DFT results

Compound & Symmetry & System & Functional & Remark & Result & lab value \\
\hline
W4HfCN4 & R3m & - & PBE & - & D(E) averaged from about 0.2 eV below to about 0.2 eV above E_F 0.534 states/eV per atom & - \\
BiSbTe3 & - & 2D sheet, isotropic in-plane strain of -3% & PBE+D3 & - & ionization potential (IP) 4.94 eV & - \\
HfSn2S5Se & - & sheet, +0.75% biaxial strain in its plane & PBEsol & doubtful & E_vac − E_CBM 5.66 eV & - \\
2H-tungsten diselenide & - & biaxially strained by -1% in the (0001) plane & rev-vdW-DF2 & - & lowest zone-center optical phonon frequency (negative if imaginary) 15.01 cm-1 & - \\
Ba4Se3O & Pm-3m & - & PBE & - & calculated minimum direct energy gap 1.385 eV & - \\
TiGeSi2O8 & P3m1 & at 10 GPa & rSCAN & - & calculated band gap 5.17 eV & - \\
Ga2AlAs3 & Cm & - & PBEsol & - & calculated band gap 0.45 eV & - \\
ZrSnSe4 & P-3m1 & -2% biaxial strain in the (0001) plane & r2SCAN+D3(BJ) & - & cell parameter a 3.729 angstrom; c lattice constant 12.53 angstrom; ρ_calc 5.785 g/cc; average nearest-neighbor distance 2.682 angstrom; minimum first-shell distance around Se 2.678 angstrom; largest Se–ligand distance in the first coordination shell 2.685 angstrom & - \\
Ni2ReSn & Fm-3m & - & PBEsol & - & mean atomic volume 13.6 Å3/atom & - \\
Cr3RuCN3 & P3m1 & on the lattice of Mo3RuCN3 & r2SCAN+rVV10 & - & net magnetization 0.57 μ_B/atom & - \\
Heusler MgNi2In & Fm-3m & biaxially strained by -1.5% in the (001) plane & optB88-vdW & - & electronic density of states at the Fermi level N(E_F) 0.595 states/eV per atom; avg. Fermi velocity v_F 5.931 10⁵ m/s; ΔE vs. the undeformed cell 1.816 meV/atom; ⟨σ_∥⟩ (tension positive) -1.431 GPa & - \\
Sr2NbInO6 & Fm-3m & - & HSE06@PBE & - & calculated band gap 5.63 eV & - \\
IrCu3Al8 & C222 & biaxially strained by +1% in the (001) plane & PBE & - & mean atomic volume 15.4 Å3/atom & - \\
HfTiO4 & I-4m2 & -1.2% biaxial strain in the (001) plane & r²SCAN & - & calculated minimum direct energy gap 3.046 eV & - \\
MoCSi & I4mm & - & r²SCAN & - & D(E) averaged from about 0.2 eV below to about 0.2 eV above E_F 0.598 states/eV per atom; avg. Fermi velocity v_F 4.654 10⁵ m/s & - \\
Li2TaNbS6 & R3 & (0001)-plane biaxial strain: +2%, cell clamped out of plane & PBE & - & average nearest-neighbor distance 2.383 angstrom; minimum first-shell distance around Ta 2.330 angstrom; largest Ta–ligand distance in the first coordination shell 2.638 angstrom & - \\
MgGeN2 & P3m1 & at 2 GPa & PBEsol & - & mean atomic volume 11.8 Å3/atom & - \\
BeIn2SiC2 & P-6m2 & - & rev-vdW-DF2 & - & calculated band gap 0.00 eV & - \\
SrPd2As2 & I4/mmm & at 8 GPa & LDA & - & lowest zone-center optical phonon frequency (negative if imaginary) 54.81 cm-1 & - \\
C40 chromium disilicide & - & pressure: 4.5 GPa & TPSS & - & mean atomic volume 11.4 Å3/atom & CrSi2 (P6422) at ambient pressure: volume = 12.02 Å³/atom (diffraction) \\
Nb4ZrN5 & Immm & - & PET-MAD-S 1.6 (machine-learned potential) & without LO-TO splitting & maximum zone-center phonon frequency (no LO-TO splitting) 565 cm-1 & - \\
cubic double perovskite barium iron molybdate & - & pressure: 1.5 GPa & PBE & - & D(E) averaged from about 0.2 eV below to about 0.2 eV above E_F 0.213 states/eV per atom; spin polarization near the Fermi level -100 %; highest spin magnetic moment among all atomic sites 3.709 μB & Ba2FeMoO6 (Fm-3m) at ambient pressure: ordered moment = 4.1 μB (for Fe, 10 K, neutron powder diffraction) \\
Pt2Cu3 & R-3m & - & MEAM (force field) & - & C44 48.10 GPa; Poisson's ratio ν_H in the Hill approximation 0.367; longitudinal wave velocity of the polycrystalline aggregate 4.285 km s⁻¹; polycrystalline shear wave velocity 1.965 km s⁻¹; Debye temperature Θ_D from the average sound velocity 277.4 K & - \\
Zn3SeTe2 & Imm2 & - & PET-MAD-S 1.6 (machine-learned potential) & without LO-TO splitting & maximum zone-center phonon frequency (no LO-TO splitting) 210 cm-1 & - \\
InBPAs & P3m1 & biaxially strained by -0.8% in the (10-10) plane & PBEsol & - & D(E) averaged from about 0.2 eV below to about 0.2 eV above E_F 0.078 states/eV per atom; ΔE vs. the undeformed cell 1.495 meV/atom; ⟨σ_∥⟩ (tension positive) -1.569 GPa & - \\
PtPd3Ni2Si3 & Amm2 & +1% uniaxial strain along [001] & PET-OMAD-S (machine-learned potential) & - & ΔE vs. the undeformed cell 0.491 meV/atom; σ_uniaxial (tensile > 0) 1.256 GPa & - \\
cubic SZO & - & - & PBE & - & mean atomic volume 14.4 Å3/atom & SrZrO3 (Pnma): volume = 13.79 Å³/atom (diffraction) \\
rutile germania & - & [100], [001] shear strain component = +4.5% & PBEsol & - & calculated minimum direct energy gap 1.561 eV & unstrained GeO2 (rutile, P42/mnm): band gap = 4.6 eV \\
barium & P6/mmm & - & PBEsol+D3(BJ) & - & D(E) averaged from about 0.4 eV below to about 0.4 eV above E_F 1.540 states/eV per atom; energy relative to bcc 161.1 meV/atom & - \\
Nb2GeS & Imm2 & - & PBE & - & avg. Fermi velocity v_F 3.351 10⁵ m/s & - \\
WSSe & - & 2D sheet & HSE06@PBE & - & calculated minimum direct energy gap 2.372 eV & - \\
TiNb2TaC4 & P2/m & uniaxially strained by +3% along [100] & LAK & - & D(E) averaged from about 0.2 eV below to about 0.2 eV above E_F 0.331 states/eV per atom & - \\